Simulation summary

monoclinic CoNiAl₅ (space group Cm, No. 8) / SCAN / density of states within about 0.2 eV of the Fermi level 0.459 states/eV per atom
cubic IrGe (space group P2₁3, No. 198) / DFT-HSE06 / volume 14 Å³ per atom [lab value: IrGe (Pnma): volume = 15.37 Å³/atom (diffraction)]
full-Heusler Co₂MnGa / DFT (LDA) / energy of formation -0.2 eV per atom [lab value: formation enthalpy = -120 kJ/mol (powder, 298 K, high-temperature direct synthesis calorimetry)]
triclinic Zn₆Se₂Te₃S (space group P1, No. 1) / SevenNet-0+D3(BJ) (machine-learned potential) / transverse speed of sound in a polycrystal 1.697 km/s / elastic Debye temperature 195.5 K
Pb3O4 (space group P21/c) / DFT-HSE06 / computed band gap 2.7 eV [lab value: Pb3O4 (P42/mbc): band gap = 2.1 eV (diffuse reflectance spectroscopy)]
trigonal GeGaAsSe (space group P3m1, No. 156) / LDA (VWN) / computed smallest direct gap 0.457 eV
orthorhombic Pt₂Al (space group Cmc2₁, No. 36) / DFT-PBEsol / elastic Debye temperature 237.5 K
monoclinic ordered Cu₅Sn₀.₅Ge₀.₅ (space group C2/m, No. 12), at p = 6 GPa / DFT-r2SCAN / longest distance from Sn to its first shell of neighbours 2.661 Å / change in volume -3.732 %
LaYCuZn (space group F-43m) / PBEsol+SOC / elastic constant C44 32.63 GPa / Poisson's ratio (Hill average) 0.312 / longitudinal speed of sound in a polycrystal 3.898 km/s / transverse speed of sound in a polycrystal 2.037 km/s / elastic Debye temperature 239.6 K
cubic KTaF₆ (space group Fm3̄m, No. 225) / DFT-r2SCAN / computed band gap 7.3 eV
triclinic BaSiTe₃ (space group P1̄, No. 2) / MACE-MPA-0 (machine-learned potential) / energy of formation -0.8 eV per atom
hexagonal Ru₂Pt (space group P6̄m2, No. 187) / vdW-DF3-opt1 / volume 14 Å³ per atom